DFT results

Within GGA-PBEsol, Br2Cl4GaGeRb (No. 5) is found to have a V/N of 31.2 A^3/atom.
As2PSc6Se3 (No. 12) (+1.2% axial strain in the [100] direction) was studied in DFT-LDA, where its V/N equals 18.9 A^3/atom.
Within OFR2, Hf3OTa (No. 221) (+4.5% axial strain in the [110] direction) is found to have a V/N of 17.4 A^3/atom.
Cs2SrMgBi2 (P-4m2) was studied in MS-B86bl, where its V/N equals 46.6 A^3/atom.
Cl2Fr2I3Na3 (No. 8) was studied in GGA-PBEsol, where its V/N equals 37.6 A^3/atom.
When unstrained CuTi (P4/nmm) is measured, the volume is 14.22 Å³/atom (diffraction). Within optB88-vdW, γ-CuTi (No. 129) (biaxially strained by -2.4% in the (100) plane) is found to have a V/N of 14.0 A^3/atom.
Au2GeSe3 (No. 44) was studied in HSE12s+SOC, where its V/N equals 25.1 A^3/atom.
Measurements on Rh3Ti (Pm-3m) find a volume of 13.96 Å³/atom (diffraction). Within rMS-RPBEl, L12 Rh3Ti is found to have a V/N of 14.0 A^3/atom.
Experiment gives CuZn (Pm-3m) a volume of 12.77 Å³/atom (diffraction). CuZn (No. 187) was studied in GGA-PBEsol, where its V/N equals 12.3 A^3/atom.
BiO6PbPt (No. 149) (biaxially strained by -1.2% in the (0001) plane) was studied in GGA-PBEsol, where its V/N equals 13.9 A^3/atom.
Within HSE06 hybrid DFT, Cu2LiRh3S6 (No. 148) is found to have a V/N of 15.3 A^3/atom.
Within rSCAN, As3CsMg4 (No. 123) is found to have a V/N of 27.0 A^3/atom.
Pb2CdI6 (P-31m) was studied in SCAN+rVV10, where its V/N equals 40.7 A^3/atom.
BaCa2OP2Sr (No. 107) (-0.5% axial strain in the [001] direction) was studied in TM, where its V/N equals 24.4 A^3/atom.
In experiments on MnF3 (C2/c), the volume is 12.55 Å³/atom (diffraction). MnF3 (Pm-3m) was studied in MACE-MPA-0 (machine-learned potential), where its V/N equals 15.2 A^3/atom.
Within r2SCAN meta-GGA, Nb6Cu5Rh (C2/m) is found to have a V/N of 14.9 A^3/atom.